Mg3ZnN (Pm-3m) was studied in r²SCAN+rVV10, where its rigidity modulus equals 57 GPa and its modulus of elasticity equals 137 GPa.

ordered Cd0.75Zn0.25Te (P3m1) was studied in r²SCAN+rVV10, where its bulk modulus B0 equals 44 GPa.

Ag3(SO4)4 (P-1) was studied in r²SCAN, where its rigidity modulus equals 8 GPa and its modulus of elasticity equals 20 GPa.

Within r²SCAN, IrTa3Sb12O32 (P1) (remark: the magnetic order is undecided) is found to have a maximum on-site magnetic moment of 0.77 μ_B and a volume magnetization μ0M of 0.04 T.

Within r²SCAN, LaAg2Cd8Tl (R-3m) is found to have a formation energy of -0.15 eV atom⁻¹.

Within r²SCAN, YPt3Cu6Au3 (Imm2) is found to have an atomic volume of 14.9 Å3/atom.

NaV2Mo2O8(AsO4) (P-1) was studied in HSE06, where its calculated smallest valence-to-conduction band separation at the same k-point equals 2.70 eV and its calculated E_gap with SO coupling equals 2.68 eV.

Within G0W0@r²SCAN (with r²SCAN's spin-orbit coupling added), Ba2PbTiO6 (Pm) is found to have a smallest direct bandgap in single-shot GW (G₀W₀) with spin–orbit effects of 2.35 eV and a calculated Eg,dir − Eg (G0W0+SOC) of 0.06 eV.

MnFeSi2Te2 (C2/m) was studied in r²SCAN, where its rigidity modulus equals 49 GPa and its modulus of elasticity equals 123 GPa.

Within r²SCAN, MgZn2Mo2O9 (P21/m) is found to have a hole self-trapping energy of 0.51 eV and a STH level depth of 1.26 eV.

Within r²SCAN, K6Na3Al3H4F14 (Immm) is found to have a rigidity modulus of 31 GPa and a modulus of elasticity of 76 GPa.

Within HSE06+D3, AlTe (C2/m) is found to have a formation energy of -0.40 eV atom⁻¹.

H2Si2O3 (Ccc2) was studied in r²SCAN+D4, where its magnetic moment per atom equals 0.00 μB/atom.

NaLiTlMgSbSe4 (P63mc) was studied in G0W0 with spin-orbit coupling, where its calculated electronic band gap equals 1.21 eV.

Within r²SCAN+U, Ni6OF10 (P-1) is found to have a rigidity modulus of 45 GPa and a modulus of elasticity of 118 GPa.

Ir2Si (210) (Pnma) was studied in r²SCAN, where its electron work function equals 5.07 eV.

Within r²SCAN+DMFT at 600 K with U = 4 eV, NaWO3 (C2/m) (u: 4.0, double counting: following, kelvin: 600) is found to have a share of the density of states projected onto magnetic ions at the poorer gap edge in dynamical mean-field theory (0 if there is no gap or a wide band sets it) of 0.00 %.

Cu2SiO3 (Pnma) was studied in r²SCAN, where its formation energy equals -1.62 eV atom⁻¹.

Within r²SCAN, YP3O9 (C2221) is found to have a density of 3.29 g/cc, an energy relative to the most stable decomposition products of 11 meV/atom and an E_coh of 5.79 eV atom⁻¹.

CdTe (Ima2) was studied in r²SCAN+rVV10, where its magnetic moment per atom equals 0.00 μB/atom.

In the lab, NbO(PO4) (P4/n) shows a volume of 11.97 Å³/atom (diffraction). NbO(PO4) (P4/n) was studied in rev-vdW-DF2, where its atomic volume equals 12.1 Å3/atom.

The (001) surface of Ga5TiO9F (C2/m) was studied in r²SCAN+rVV10, where its E_vac − E_VBM (semilocal DFT) equals 9.93 eV and its electron affinity χ from a semilocal functional equals 6.76 eV.

Within r²SCAN+rVV10, CrNb2Mo2O14 (Cm) is found to have a rigidity modulus of 48 GPa and a modulus of elasticity of 119 GPa.

Within r²SCAN+rVV10, Si7C7H4 (Amm2) is found to have an atomic volume of 9.9 Å3/atom.